formula & symmetry & case & theory & result & expt. \\
\hline
Zr6TiC7 & R-3m & neutral Zr vacancy (site 1 of 3), 42-atom cell & DFT (PBEsol) & DOS near EF (about ±0.4 eV) 0.273 states/eV per atom & - \\
BaYZn2Ge2 & - & (11-20) surface slab, roughly 8 angstroms thick, using the ordered phase's crystallographic axes, outermost zinc atoms replaced by mercury & hybrid DFT (HSE06) & theoretical E_gap 0.00 eV & - \\
Ag5BiTe6 & C2/m & point defect Ag_{Te}^{0} (site 2 of 2), 36 atoms per supercell & rMS-RPBEl & DOS near EF (about ±0.4 eV) 0.469 states/eV per atom & - \\
palladium tetrafluoride & I4_1md & point defect Au_{Pd}, 1 out of 8 & DFT (r2SCAN) & net μ_spin per cell 1 μ_B; highest spin magnetic moment among all atomic sites 0.391 μ_B & - \\
Fe6CoPt2Ni & P4mm & - & DFT (PBEsol) & magnetization M 1.93 μB/atom & - \\
CrCoB & Fmmm & point defect Vac_{B}^{0}, 36 atoms per supercell & DFT (PBEsol) & DOS near EF (about ±0.4 eV) 0.981 states/eV per atom; degree of spin polarisation around EF -3.09 %; net μ_spin per cell 8.5 μ_B; highest spin magnetic moment among all atomic sites 0.681 μ_B & - \\
Ir2RhCo4Ni & P4/mmm & - & DFT (r2SCAN) & lattice parameter a 3.724 Å; unit cell dimension c 7.145 Å & - \\
Sr2CuCrO3S & P4/nmm & - & DFT (r2SCAN) & lattice parameter a 3.898 Å; unit cell dimension c 15.42 Å & - \\
chalcopyrite silver aluminium selenide & - & point defect Sb_{Se}, 1 out of 16 & hybrid DFT (HSE06) & lattice parameter a 6.034 Å; unit cell dimension c 11.06 Å; average nearest-neighbor distance at the 4-coordinate dopant site 2.673 Å; per-atom volume change ΔV/V0 1.494 % & - \\
Sc5Co4Ga & P4/mmm & - & hybrid DFT (HSE06) & DOS near EF (about ±0.2 eV) 0.292 states/eV per atom; highest spin magnetic moment among all atomic sites 1.468 μ_B & - \\
Pd3Bi2S2 & I213 & neutral Pd-on-Bi antisite, 28-atom cell & DFT (PBEsol) & DOS near EF (about ±0.4 eV) 0.338 states/eV per atom & - \\
nickel tungstate & P2_1/c & (010) slab, 7.0 Å thin film & hybrid DFT (HSE06) & theoretical E_gap 2.87 eV & bulk NiWO4 (monoclinic wolframite, P2/c): band gap = 3.0 eV (powder, 300 K, optical absorption) \\